perovskite KZnF3 in Pm-3m; r²SCAN+D3; theoretical band gap 4.67 eV
LaVO4 in P21/c; LDA (remark: the highest of several in any direction); LO phonon at Γ 949 cm⁻¹
LuNi2B2C in I4/mmm; vdW-DF-cx; elastic constant C33 320 GPa; elastic constant C44 57.4 GPa; elastic constant C66 151 GPa [observed: C33 = 306.8 GPa (77 K, ultrasonic phase method), C44 = 59.7 GPa (77 K, ultrasonic phase method), C66 = 157.1 GPa (77 K, ultrasonic phase method)]
FeGa3 in P42/mnm; PBE+D3; formation energy -0.26 eV/atom [observed: formation enthalpy = -99.2 kJ/mol (powder, 298 K, direct synthesis calorimetry)]
Cr2O3 in R-3c, on the r2SCAN+U structure; r²SCAN+U with independent particles and G0W0's gap; electronic permittivity 5.70 [observed: electronic permittivity = 6.5 (square of refractive index)]
smithsonite (ZnCO3); HSEsol; isotropic shear modulus 61.0 GPa; isotropic Young's modulus 160 GPa; isotropic Poisson's ratio 0.311; elastic constant C11 281 GPa; elastic constant C12 124 GPa; elastic constant C13 87.3 GPa
CsCdInTe3 in C2/c; r2SCAN; lattice constant a 12.728 Å; lattice constant b 12.728 Å; lattice constant c 24.768 Å; cell angle β 97.37 degrees
ZrSiS in P4/nmm; SCAN; volume 17.1 Å³/atom [observed: volume = 16.86 Å³/atom (diffraction)]
Fe3P in I-4; vdW-DF-cx; magnetic moment 1.35 μB/atom [observed: saturation moment per atom = 1.38 μB]
orthorhombic Ba2SiO4 in Pnma; revPBE; formation energy -2.83 eV/atom [observed: formation enthalpy = -2272.3 kJ/mol, or -3.3644 eV/atom (orthorhombic, 298 K)]
Fe2B2O5 in P-1; rVV10; lattice constant a 3.164 Å; lattice constant b 6.492 Å; lattice constant c 8.950 Å; cell angle α 102.74 degrees; cell angle β 87.99 degrees; cell angle γ 94.72 degrees [observed: a = 3.239, b = 6.168, c = 9.387 Å (single crystal, single-crystal X-ray diffraction, on the paper's own axes)]
o-TbMnO3; RPBE (remark: the highest polar mode's); TO phonon at Γ 530 cm⁻¹